First-principles data

formula & symmetry & case & functional & remark & result & experiment \\
\hline
ordered Sn0.5Si0.5O2 & I41/amd, no. 141 & neutral Si monovacancy (V_Si), 36-atom cell & GGA-PBE & - & net spin magnetisation per cell 4 Bohr magnetons; maximum atom-resolved spin moment 0.696 Bohr magnetons & - \\
Ag2AlSbSr & I4mm, no. 107 & (100)-oriented surface, 6.7 Å film & DFT-LDA & - & electron work function 3.76 eV & - \\
Na4O8SSe & F222, no. 22 & - & GGA-PBEsol & - & Voigt–Reuss–Hill shear modulus 21.09 GPa; Young's modulus (Voigt–Reuss–Hill average) 54.03 GPa; Γ-point frequency of the computational cell's topmost phonon branch 1088 1/cm; formation energy referenced to the Fddd phases of Na2SeO4 and Na2SO4 2.982 meV per atom; Poisson's ratio (Voigt–Reuss–Hill average) 0.281; polycrystalline P-wave velocity 4.854 km/s & - \\
AsGa2InP2 & Imm2, no. 44 & - & HSE06@PBE & - & computed VBM–CBM gap 1.51 eV & - \\
HfN2V & P-6m2, no. 187 & (11-20)-oriented surface, 7.1 Å film & r2SCAN meta-GGA & - & electronic density of states near the Fermi level (within about 0.2 eV) 0.567 states/eV per atom & - \\
h-Al2Ti & - & (010)-oriented surface, 18.1 Å film & GGA-PBEsol & - & surface energy γ 1.74 J m⁻² & - \\
PdNiGeSi & Pmn21 & (100) surface, 8.4 Å film & GGA-PBE & - & mean distance to the closest neighbouring atom 2.355 Å; geometric slab thickness excluding atomic radii 6.841 Å; minimum atomic pair distance r_min 2.223 Å & - \\
MgZnSe2 & R-3m & - & GGA-PBEsol & doubtful & hole effective mass mh* harmonically averaged over directions 0.526 m_0 & - \\
Li3PS4 & I-42m, no. 121 & neutral S monovacancy (V_S), 32-atom cell & r2SCAN meta-GGA & - & maximum host-atom displacement 0.677 Å & - \\
NiCuAl2 & P4/mmm & - & GGA-PBE & - & elastic modulus C33 167.2 GPa; elastic modulus C44 105.7 GPa; Poisson's ratio (Voigt–Reuss–Hill average) 0.306; polycrystalline P-wave velocity 6.165 km/s; shear sound speed (polycrystalline) 3.259 km/s; θD from elastic constants 464.6 K & - \\
Pd & Fm-3m & neutral O interstitial, 27-atom cell & GGA-PBE & - & maximum host-atom displacement 0.223 Å & - \\
BrMg2P & R3m, no. 160 & (11-20)-oriented surface, 16.9 Å film & PET-MAD-S 1.6 (machine-learned potential) & - & surface energy γ 0.44 J m⁻² & - \\
orthorhombic SSn & Pnma, no. 62 & (010)-oriented surface, 6.0 Å film & HSE06@PBE & - & EA 4.15 eV & SSn (Pnma): electron affinity = 3.65 eV (single crystal, 300 K, XPS and IPES) \\
ordered In0.5Al0.5Sb & R3m, no. 160 & - & GGA-PBE & - & ΔHf -0.13 eV atom⁻¹ & - \\
CaCdF4 & P4/mmm, no. 123 & substitutional Y impurity at the Cd site (Y_Cd), 1 in 4 & GGA-PBE & doubtful & net spin magnetisation per cell 0.239 Bohr magnetons; maximum atom-resolved spin moment 0.072 Bohr magnetons & - \\
Pt2SSe3 & Pm & sheet, 1 layer & rev-vdW-DF2 & doubtful & IP 5.85 eV & - \\
MgTe3Zn2 & P3m1, no. 156 & (11-20)-oriented surface, 6.7 Å film & GGA-PBE & - & EA 3.49 eV & - \\
ordered In0.5Ga0.5N & R3m, no. 160 & substitutional S impurity at the N site (S_N) (next to 1 Ga and 3 In), 12.5% S & GGA-PBEsol & - & a-axis length 3.424 Å; unit-cell edge length c 17.08 Å; mean dopant–neighbour distance over the 4 closest atoms 2.369 Å; ΔV_atom/V_atom 7.788 % & - \\
C14 Be2Mo & P63/mmc & neutral Mo-on-Be antisite (site 2 of 2), 36-atom cell, Be-rich & r2SCAN meta-GGA & doubtful: it includes the strain energy of another functional's geometry & defect formation enthalpy ΔHf 4.47 eV & - \\
r-BN & R3m & sheet, 1 layer & DFT-LDA & - & IP 6.13 eV & - \\
Sb4Se3Te3 & C2/m & (010) surface, 8.3 Å film & r2SCAN meta-GGA & - & IP 5.05 eV & - \\
baddeleyite-type HfO2 & - & - & r2SCAN meta-GGA & doubtful: it includes the strain energy of another functional's geometry & ΔHf -3.93 eV atom⁻¹ & formation enthalpy = -1144.7 kJ/mol, or -3.9547 eV/atom (monoclinic, 298 K) \\
ScAlO3 & R3m & - & rigid-ion Morse (force field) & - & atomic volume 10.3 Å3/atom & ScAlO3 (Pnma): volume = 9.30 Å³/atom (293 K, diffraction) \\
CdGeCl6 & R3 & - & PBE+D3(BJ) & - & atomic volume 25.3 Å3/atom & - \\